Simulation summary

TlBiS2 (thallium bismuth sulfide) (R-3m)
functional: HSE06 hybrid DFT
V/N: 27.3 Å^3/atom
measured: volume = 26.59 Å³/atom (295 K, diffraction)

TiCrAs2 (P-3m1)
functional: r2SCAN+SOC
magnetic moment per atom: 0.00 Bohr magnetons per atom

AlIn6As6P (R3m)
functional: r2SCAN meta-GGA
remark: without LO-TO splitting
highest Γ-point phonon frequency: 426 cm-1

Zr4GeSn3 (P-43m)
functional: TM
V/N: 32.7 Å^3/atom

YRhH6 (R-3m)
functional: PET-MAD-S 1.6 (machine-learned potential)
bulk modulus B: 70 GPa

RbNaMgO2 (C2/c), +3% biaxial strain in the (001) plane
functional: HSE06 hybrid DFT
calculated direct band gap: 3.992 eV
E_strained − E_unstrained: 8.229 meV per atom
mean in-plane stress σ∥ (positive = tensile): 2.652 GPa

Ru7Co (Fm-3m)
functional: PET-OMat-S (machine-learned potential)
bulk modulus B: 282 GPa

SrAg4P2 (R-3m)
functional: HSE06 hybrid DFT
calculated energy gap: 0.00 eV

hexagonal InGaO3 (P63/mmc), at 3 GPa
functional: SevenNet-l3i5 (machine-learned potential)
remark: without LO-TO splitting
highest Γ-point phonon frequency: 639 cm-1

AgCu3 (Cmmm)
functional: DFT-LDA
E_form: 0.10 eV per atom

SnZrBa2N4 (I-4)
functional: GGA-PBEsol
V/N: 18.7 Å^3/atom

InBiS3 (Cmc21)
functional: rVV10
remark: doubtful
direction-averaged hole mass mh (harmonic mean): 0.748 m₀

GaCl (gallium monochloride) (C2/m), +2.4% shear strain between [100] and [010]
functional: rVV10
remark: doubtful: it relaxed to a cell whose proportions differ from the given one's by over 8%
lowest zone-center optical phonon frequency (negative if imaginary): 50.51 cm-1

YbOCl (ytterbium oxychloride) (R-3m), at 4 GPa
functional: rVV10
lowest zone-center optical phonon frequency (negative if imaginary): 76.45 cm-1

PdK2H2 (I4/mmm)
functional: GGA-PBEsol
remark: without LO-TO splitting
highest Γ-point phonon frequency: 1699 cm-1

TlYSSe (P-6m2)
functional: r2SCAN meta-GGA
remark: without LO-TO splitting
highest Γ-point phonon frequency: 286 cm-1